First-principles data

crystal  space group  system  measured  method  remark  result
C15 ScIr₂  -  -  -  PET-OMat-S (machine-learned potential)  -  shear modulus (VRH average) 96.41 GPa; aggregate Young's modulus Y (VRH) 250.8 GPa; c11 304.7 GPa; c12 162.1 GPa; c44 118.0 GPa; Poisson's ratio νH in the Hill approximation 0.301
TiCo6Pb3Si3  P3m1  -  -  PET-OMat-S (machine-learned potential)  -  shear modulus (VRH average) 37.92 GPa; aggregate Young's modulus Y (VRH) 104.5 GPa; c11 177.3 GPa; c12 119.6 GPa; c13 97.97 GPa; c33 318.1 GPa
HfNiSi  F4̄3m  -  -  MACE-MPA-0 (machine-learned potential)  -  shear modulus (VRH average) 76.36 GPa; aggregate Young's modulus Y (VRH) 198.1 GPa; c11 255.1 GPa; c12 116.3 GPa; c44 81.36 GPa; Poisson's ratio νH in the Hill approximation 0.297
cubic SrTiO₃  Pm3̄m  started as Pmmm  shear modulus 117 GPa (perovskite, isotropic aggregate value), Young's modulus 285 GPa, C11 316 GPa (cubic perovskite), C12 102.7 GPa (cubic, single crystal, 298 K), C44 121.5 GPa (cubic, single crystal, 298 K, adiabatic)  DFT-PBEsol  -  shear modulus (VRH average) 117.4 GPa; aggregate Young's modulus Y (VRH) 290.6 GPa; c11 348.5 GPa; c12 103.2 GPa; c44 113.9 GPa
wurtzite SiGe  P63mc  -  -  DFT-r2SCAN  -  shear modulus (VRH average) 63.30 GPa; aggregate Young's modulus Y (VRH) 152.6 GPa; relative total energy (P3m1 phase taken as zero) 17.32 meV per atom; Poisson's ratio νH in the Hill approximation 0.205; estimated Vickers hardness (empirical correlation) 9.559 GPa
marcasite-type FeP₂  Pnnm  -  -  DFT-PBE  -  shear modulus (VRH average) 154.5 GPa; aggregate Young's modulus Y (VRH) 360.9 GPa; Poisson's ratio νH in the Hill approximation 0.168; isotropic aggregate VP 8.681 km s⁻¹; transverse sound velocity vt of the polycrystalline aggregate 5.483 km s⁻¹
Ti₂TaAl₅  Pmm2  -  -  PET-OMAD-S (machine-learned potential)  -  shear modulus (VRH average) 73.16 GPa; aggregate Young's modulus Y (VRH) 181.5 GPa
RuVO₄  Cmmm  -  -  SevenNet-0 (machine-learned potential)  doubtful: it relaxed to a cell whose proportions differ from the given one's by over 8%  shear modulus (VRH average) 66.58 GPa; aggregate Young's modulus Y (VRH) 182.1 GPa; Poisson's ratio νH in the Hill approximation 0.367; isotropic aggregate VP 7.490 km s⁻¹; transverse sound velocity vt of the polycrystalline aggregate 3.432 km s⁻¹; Debye temperature from elastic constants 524.6 K
TaTiAl₆  P6̄m2  -  -  PET-MAD-S 1.6 (machine-learned potential)  -  shear modulus (VRH average) 43.00 GPa; aggregate Young's modulus Y (VRH) 113.8 GPa; c11 187.4 GPa; c12 131.3 GPa; c13 42.85 GPa; c33 177.0 GPa
CdIn₂SnO₆  P6̄m2  -  -  MACE-MPA-0 (machine-learned potential)  -  shear modulus (VRH average) 16.79 GPa; aggregate Young's modulus Y (VRH) 47.52 GPa; c11 184.3 GPa; c12 175.1 GPa; c13 60.93 GPa; c33 71.64 GPa
KSr₂AsCl₂  P6̄m2  -  -  revPBE  -  shear modulus (VRH average) 9.98 GPa; aggregate Young's modulus Y (VRH) 26.12 GPa; c11 43.79 GPa; c12 20.44 GPa; c13 6.94 GPa
hexagonal close-packed Ti  -  -  shear modulus 43.8 GPa (293 K), Young's modulus 116 GPa (hcp), C11 162.4 GPa (single crystal, 300 K), C12 93 GPa (hexagonal, single crystal), C13 69 GPa (hcp), C33 180.7 GPa (single crystal, 300 K)  PET-MAD-S 1.6 (machine-learned potential)  -  shear modulus (VRH average) 28.64 GPa; aggregate Young's modulus Y (VRH) 78.29 GPa; c11 141.6 GPa; c12 97.53 GPa; c13 55.22 GPa; c33 180.5 GPa
hexagonal InN  -  -  C12 104 GPa (wurtzite, 300 K); InN (P63mc): C11 225 GPa (film, grazing-incidence inelastic x-ray scattering), C13 108 GPa (film, grazing-incidence inelastic x-ray scattering), C33 265 GPa (film, grazing-incidence inelastic x-ray scattering)  DFT-PBEsol  doubtful  shear modulus (VRH average) 53.07 GPa; aggregate Young's modulus Y (VRH) 140.8 GPa; c11 213.0 GPa; c12 107.7 GPa; c13 88.36 GPa; c33 221.7 GPa
CdZn₅SeTe₅  P3m1  -  -  DFT-PBEsol  -  shear modulus (VRH average) 21.39 GPa; aggregate Young's modulus Y (VRH) 56.08 GPa; c11 78.30 GPa; c12 36.56 GPa; c13 29.16 GPa
MoWO₅  Amm2  -  -  PET-OMat-S (machine-learned potential)  -  shear modulus (VRH average) 77.02 GPa; aggregate Young's modulus Y (VRH) 201.6 GPa
CaLaAlO₄  I4mm  -  -  SevenNet-l3i5 (machine-learned potential)  -  shear modulus (VRH average) 74.08 GPa; aggregate Young's modulus Y (VRH) 191.6 GPa; c11 239.7 GPa; c12 95.53 GPa; c13 128.2 GPa; c33 206.0 GPa
MgTlH₃  Pm3̄m  -  -  PET-OMAD-S (machine-learned potential)  -  shear modulus (VRH average) 21.78 GPa; aggregate Young's modulus Y (VRH) 55.50 GPa; c11 68.86 GPa; c12 26.92 GPa; c44 22.35 GPa
Cd₃Zn₄S₄Se₃  R3m  -  -  Stillinger-Weber (force field)  -  shear modulus (VRH average) 36.17 GPa; aggregate Young's modulus Y (VRH) 92.94 GPa; c11 121.4 GPa; c12 46.23 GPa; c13 45.32 GPa; c33 131.6 GPa
CuAu-I ordered InGaAs2  P-4m2  -  -  DFT-PBEsol  doubtful: the run may have ended in a false, metastable or unconverged electronic or spin state  shear modulus (VRH average) 30.14 GPa; aggregate Young's modulus Y (VRH) 77.70 GPa; c11 102.2 GPa; c12 33.98 GPa; Poisson's ratio νH in the Hill approximation 0.289; estimated Vickers hardness (empirical correlation) 4.551 GPa
ordered In₀.₅Ga₀.₅S₀.₂₅Se₀.₇₅  R3m  -  -  PET-OMAD-S+D3(BJ) (machine-learned potential)  -  shear modulus (VRH average) 13.97 GPa; aggregate Young's modulus Y (VRH) 37.38 GPa; c11 80.37 GPa; c12 33.23 GPa; c13 17.05 GPa; c33 59.44 GPa
Ba2TaRuO6  P4/mmm  -  -  MACE-MPA-0 (machine-learned potential)  -  shear modulus (VRH average) 71.39 GPa; aggregate Young's modulus Y (VRH) 185.8 GPa; c11 269.2 GPa; c12 107.7 GPa; c13 116.0 GPa; c33 198.8 GPa
TaRuO₄  Cmmm  -  -  PET-OMat-S (machine-learned potential)  -  shear modulus (VRH average) 74.32 GPa; aggregate Young's modulus Y (VRH) 199.9 GPa; Poisson's ratio νH in the Hill approximation 0.345; isotropic aggregate VP 6.138 km s⁻¹; transverse sound velocity vt of the polycrystalline aggregate 2.987 km s⁻¹; Debye temperature from elastic constants 442.7 K
PbSi₂  P3m1  -  -  PET-OMat-S (machine-learned potential)  -  shear modulus (VRH average) 28.28 GPa; aggregate Young's modulus Y (VRH) 71.15 GPa; c11 88.93 GPa; c12 30.97 GPa; c13 24.63 GPa; c33 102.9 GPa
vacancy-ordered double perovskite Cs₂SnCl₆  -  -  -  MACE-MPA-0 (machine-learned potential)  -  shear modulus (VRH average) 6.01 GPa; aggregate Young's modulus Y (VRH) 14.78 GPa; c11 18.48 GPa; c12 4.40 GPa; c44 5.41 GPa; Poisson's ratio νH in the Hill approximation 0.229
CsRbNaScF6  P42/mmc  -  -  PET-MAD-S 1.6 (machine-learned potential)  -  shear modulus (VRH average) 23.32 GPa; aggregate Young's modulus Y (VRH) 59.05 GPa; max. Γ phonon freq. (computed cell) 498.1 cm-1; ΔE relative to the F4̄3m configuration -1.829 meV per atom; Poisson's ratio νH in the Hill approximation 0.266; isotropic aggregate VP 4.249 km s⁻¹
ordered ZnS₀.₇₅Se₀.₂₅  P3m1  -  -  DFT-PBEsol  -  shear modulus (VRH average) 32.36 GPa; aggregate Young's modulus Y (VRH) 84.80 GPa; c11 119.9 GPa; c12 56.25 GPa; c13 43.86 GPa
NbMo3N4  P-3m1  -  -  PET-MAD-S 1.6 (machine-learned potential)  -  shear modulus (VRH average) 176.6 GPa; aggregate Young's modulus Y (VRH) 442.1 GPa; ΔE relative to the P6̄m2 ordered structure (12% unlike pairs) 0.445 meV per atom; Poisson's ratio νH in the Hill approximation 0.252; isotropic aggregate VP 7.742 km s⁻¹; transverse sound velocity vt of the polycrystalline aggregate 4.460 km s⁻¹
TiWAl4  Amm2  -  -  MACE-MPA-0 (machine-learned potential)  -  shear modulus (VRH average) 59.70 GPa; aggregate Young's modulus Y (VRH) 157.7 GPa; Poisson's ratio νH in the Hill approximation 0.321; isotropic aggregate VP 6.061 km s⁻¹; transverse sound velocity vt of the polycrystalline aggregate 3.114 km s⁻¹; Debye temperature from elastic constants 418.5 K
Cu8SbAs3  Amm2  -  -  PET-OMAD-S (machine-learned potential)  -  shear modulus (VRH average) 28.65 GPa; aggregate Young's modulus Y (VRH) 79.26 GPa; Poisson's ratio νH in the Hill approximation 0.383; isotropic aggregate VP 4.274 km s⁻¹; transverse sound velocity vt of the polycrystalline aggregate 1.858 km s⁻¹; Debye temperature from elastic constants 257.7 K
VCoSi  F4̄3m  -  -  PET-OMat-S (machine-learned potential)  -  shear modulus (VRH average) 95.86 GPa; aggregate Young's modulus Y (VRH) 246.2 GPa; c11 315.4 GPa; c12 127.7 GPa; c44 97.22 GPa
HfMoN₂  Imm2  -  -  PET-OMat-S (machine-learned potential)  -  shear modulus (VRH average) 154.4 GPa; aggregate Young's modulus Y (VRH) 391.8 GPa; Poisson's ratio νH in the Hill approximation 0.269; isotropic aggregate VP 6.562 km s⁻¹; transverse sound velocity vt of the polycrystalline aggregate 3.691 km s⁻¹; Debye temperature from elastic constants 548.5 K
ordered SnS₁.₅Se₀.₅  P3m1  -  -  MACE-MPA-0+D3(BJ) (machine-learned potential)  -  shear modulus (VRH average) 22.16 GPa; aggregate Young's modulus Y (VRH) 55.61 GPa; c11 122.0 GPa; c12 41.28 GPa; c13 8.94 GPa; c33 40.41 GPa